DFT results

As measured, unstrained AlAs (zinc blende, F-43m) has a highest zone-centre phonon of 363 cm⁻¹ (Raman). Within r²SCAN+D3(BJ), aluminium arsenide ((110) plane strained biaxially by -0.75%) (remark: without LO-TO splitting) is found to have an ω_max(Γ) of 370 cm⁻¹.

Pd₃Cu₃Sn₂ (#187) was studied in MACE-MPA-0 (machine-learned potential) (remark: without LO-TO splitting), where its ω_max(Γ) equals 187 cm⁻¹.